Crystal; Symmetry; Functional; Volume [Å³ per atom]; expt.
CsInTe₂; No. 119; LDA; 37.0; CsInTe2 (C2/c): volume = 42.56 Å³/atom (293 K, diffraction)